Computed values

Calculations on LaBiAl2O6 in I-42m (+1.5% biaxial strain in the (001) plane) with PBE yield a lattice constant a of 5.451 Å, a c-axis length of 7.588 Å, a mass density of 7.332 g/cm^3, a mean nearest-neighbour (NN) spacing of 2.038 Å, a min. Bi–1NN distance of 2.474 Å and a longest Bi–neighbour distance in the first coordination sphere of 2.949 Å. Calculations on In4Se3S in P-6m2, no. 187 with PET-OMAD-S+D3(BJ) (machine-learned potential) yield a highest zone-center phonon frequency of the computed cell of 276.1 cm⁻¹ and an energy relative to the P3m1 ordering with 17% unlike pairs of 0.024 meV/atom. Calculations on Tl4SnS4 in P-43m with PBEsol (remark: doubtful) yield a mean clamped-ion dielectric constant of 10.68 and a direction-averaged n(0) of 3.268. Calculations on NiIn2 in P-3m1 with PBE yield a density of states N(E) averaged over approximately E_F ± 0.2 eV of 0.586 states/eV per atom and a mean Fermi velocity ⟨v_F⟩ of 6.243 10⁵ m/s. With PBEsol, we obtain for SrPbSn2O6 in P4/mmm, no. 123 (at the lattice parameters of CaPbSn2O6) a mean nearest-neighbour (NN) spacing of 2.189 Å and an average distance from the Sr site to its 12 nearest neighbors of 2.845 Å. Calculations on AsTaF8 in Cmmm, no. 65 (at 2 gigapascals) with optB88-vdW (remark: doubtful: the result may have an error that comes from the set-up or the analysis) yield an electron band mass of 1.27 m₀. With PET-OMAD-S+D3(BJ) (machine-learned potential), we obtain for MgO in Fm-3m (at 20 GPa) a cell volume per atom of 8.3 Å3/atom. As measured, MgO (Fm-3m) at ambient pressure has a volume of 9.34 Å³/atom (diffraction). Calculations on Ga2PF in R3m with rev-vdW-DF2 yield an electron band mass of 0.08 m₀. With MACE-MPA-0 (machine-learned potential), we obtain for Mg3CO in Cmme, no. 67 a cell volume per atom of 14.0 Å3/atom. With vdW-DF-cx, we obtain for an atomically thin sheet of MgI2 (uniaxial strain of +1.6% in the sheet plane, transverse to the shortest primitive vector, no Poisson relaxation) a lowest zone-centre optic mode frequency (negative when imaginary) of 62.50 cm⁻¹. With PBE, we obtain for K2TaNbS6 in Pmm2, no. 25 a formation energy per atom of -0.99 eV/atom. With PBE+D3(BJ), we obtain for CaMgPBr in R3m, no. 160 a cell volume per atom of 23.8 Å3/atom. Calculations on Pb2CuO2Br in R-3m, no. 166 with MACE-MPA-0 (machine-learned potential) yield a B_0 of 55 GPa. With MACE-MPA-0+D3(BJ) (machine-learned potential), we obtain for LuOBiS2 in P4/nmm, no. 129 a formation energy per atom of -1.88 eV/atom. With PBEsol, we obtain for CrTiNbN3 in P-3m1, no. 164 (uniaxial strain ∥ [0001]: +1.2%) (remark: doubtful) a strain energy of 0.981 meV/atom. Calculations on WMoS2Se2 in P3m1 (+2.4% biaxial strain in the (0001) plane) with rev-vdW-DF2 yield a cell volume per atom of 20.1 Å3/atom.